Computed values

Q: What does PBE+D3(BJ) give for Cs5KTe2H2 (I4/mmm)?
A: The incompressibility is 13 GPa.

Q: What does mBJ give for Sc3Al2InN6 (Cm)?
A: The electron effective mass m* is 0.56 m_0.

Task: estimate the PBE+D3(BJ) result for kochkarite (PbBi4Te7).
Answer: lattice parameter along the a axis 4.416 Å and c 23.87 Å
As measured, it has a = 4.423, c = 23.879 Å (powder, X-ray diffraction).

Q: What does DFT (PBEsol) give for the (10-10) surface of Cd3In (R-3m) (4.8 Å film)?
A: The near-Fermi-level density of states (DOS, window half-width ≈ 0.2 eV) is 0.424 states/eV per atom.

Q: What does DFT (PBEsol) give for CuBi2 (I4/mcm)?
A: The near-Fermi-level density of states (DOS, window half-width ≈ 0.4 eV) is 0.490 states/eV per atom.

Q: What does DFT (PBEsol) give for a (001) film of Ag (about 8 Å thick)?
A: The calculated band gap is 0.00 eV.

Task: estimate the DFT (PBEsol) result for P incorporated on the S sublattice (site 3 of 5) in a sheet of HfSn2S5Se (20% P).
Answer: lattice parameter along the a axis 3.601 Å, b-axis lattice constant 18.90 Å, thickness t measured between outermost atomic centres 3.683 Å, average distance from the impurity site to the 3 nearest atoms 2.644 Å and change in the in-plane area per atom -2.114 %

Task: estimate the DFT (PBEsol) result for the (101) facet of TiTa2Ru3 (P4/mmm) (5.8 Å film).
Answer: mean nearest-neighbor separation 2.508 Å, film thickness (nucleus to nucleus) 4.695 Å and separation of the closest pair of atoms 2.467 Å

Task: estimate the r2SCAN+rVV10 result for GeSb2Te4 (R3m).
Answer: V/N 31.2 A^3/atom

Task: estimate the r2SCAN meta-GGA result for the (11-20) facet of HfMoN2 (P-6m2) (7.3 Å film).
Answer: surface energy per unit area 2.38 J m⁻²

Q: What does PBE+D3(BJ) give for SnSSe (Cm)?
A: The mean layer spacing is 5.924 Å.

Task: estimate the PET-OMAD-S (machine-learned potential) result for the (010) facet of In6As5Sb (Cm) (13.1 Å film).
Answer: surface energy per unit area 0.53 J m⁻²

Q: What does DFT (PBE) give for HfZr2N3 (P-3m1)?
A: The near-Fermi-level density of states (DOS, window half-width ≈ 0.4 eV) is 0.315 states/eV per atom.

Q: What does HSE06@PBE give for the (11-20) facet of ordered Ba0.5Sr0.5O (R-3m) (5.7 Å film)?
A: The calculated band gap is 2.28 eV.

Q: What does CHGNet 0.3.0 (machine-learned potential) give for the (001) facet of V4GaS8 (F-43m) (4.8 Å film)?
A: The surface energy per unit area is 0.15 J m⁻².

Task: estimate the PET-OMAD-S (machine-learned potential) result for In2PSb (R3m).
Answer: V/N 29.8 A^3/atom

Task: estimate the RPBE result for the (100) facet of ordered Zr0.5Ti0.5Si (Pmn21) (5.6 Å film).
Answer: near-Fermi-level density of states (DOS, window half-width ≈ 0.2 eV) 0.530 states/eV per atom

Task: estimate the DFT (PBEsol) result for the (001) facet of pyrite-type PdAs2 (12.0 Å film).
Answer: surface energy per unit area 0.95 J m⁻²

Task: estimate the r2SCAN+D3(BJ) result for zinc-blende InSb (F-43m).
Answer: calculated E_LUMO − E_HOMO 0.121 eV

Q: What does DFT (PBEsol) give for a freestanding sheet of Ta2Sn4S10TeSe?
A: The near-Fermi-level density of states (DOS, window half-width ≈ 0.4 eV) is 0.219 states/eV per atom and the alloy formation energy referenced to the corresponding TaSn2S5Se and TaSn2S5Te sheets is 0.384 meV atom⁻¹.

Task: estimate the rev-vdW-DF2 result for W substituting for Ti in Zr3Ti2Si3 (P63/mcm) (1 in 8) (remark: doubtful: it includes the strain energy of another functional's geometry).
Answer: substitution energy E_sub 0.76 eV

Task: estimate the DFT (PBE) result for a neutral C vacancy (site 5 of 5) in HfTa2Nb2C5 (Cm) (30-atom cell).
Answer: near-Fermi-level density of states (DOS, window half-width ≈ 0.4 eV) 0.342 states/eV per atom

Q: What does DFT (PBEsol) give for the (100) surface of PtPdGeSi (Pmn21) (7.2 Å film)?
A: The mean nearest-neighbor separation is 2.401 Å, the film thickness (nucleus to nucleus) is 5.496 Å and the separation of the closest pair of atoms is 2.331 Å.

Task: estimate the DFT (PBEsol) result for scheelite-type ZrGeO4.
Answer: lattice parameter along the a axis 4.872 Å, c 10.52 Å, mass density 6.058 g/cm^3, mean nearest-neighbor separation 1.849 Å and separation of the closest pair of atoms 1.793 Å
As measured, ZrGeO4 (I41/a) has a = 4.87, c = 10.57 Å (scheelite type).